First-principles data

| Formula | Symmetry | Case | Method | Result | observed |
|---|---|---|---|---|---|
| Cs2NaScCl6 double perovskite | - | - | hybrid DFT (HSE06) | lattice parameter a 10.60 Å; ρ_calc 3.049 g/cm3; average nearest-neighbour interatomic distance 2.776 Å; shortest Sc–X distance (X in the first shell) 2.494 Å; distance from scandium to the furthest atom in its first coordination sphere 2.494 Å | a = 10.488 Å (elpasolite (cubic K2NaAlF6 type), powder X-ray diffraction) |
| CTe2 | P42/mnm | - | r2SCAN+D4 | conduction-band effective mass 0.66 m0 | - |
| L12 TiAl3 | Pm-3m | under biaxial strain of +1.5% in the (001) plane, other dimensions fixed | hybrid DFT (HSE06) | calculated band gap Eg 0.00 eV | unstrained TiAl3 (phase not stated): band gap = 0 eV (metallic, no gap) |
| hexagonal diamond Si | P63/mmc | strained +0.75% in shear between [11-20] and [0001] | sX-LDA | calculated band gap Eg 0.65 eV | unstrained Si (4-layer polytype, P63/mmc): band gap = 1.2 eV (optical transmission) |